Simulation summary

Task: estimate the LAK result for SnTiS3Te in P3m1.
Answer: average DOS within approximately ±0.2 eV of the Fermi level 0.529 states/eV per atom

Q: What does r²SCAN give for Co2Pd3Fe in Pmm2 (uniaxially strained by -1.5% along [001], zero transverse strain)?
A: The average DOS within approximately ±0.2 eV of the Fermi level is 0.786 states/eV per atom, the spin polarisation of the electronic states near the Fermi level is -68.91 % and the largest on-site spin moment is 3.232 μB.

Task: estimate the SCAN result for niobium(II) oxide in Pm-3m (+0.75% strain applied along the [111] axis).
Answer: calculated Eg 0.00 eV
Experimentally, unstrained NbO (Pm-3m) has a band gap of 0 eV (a metal, no gap).

Q: What does HSE06 give for WIr2Ga in P4/mmm?
A: The calculated Eg is 0.00 eV.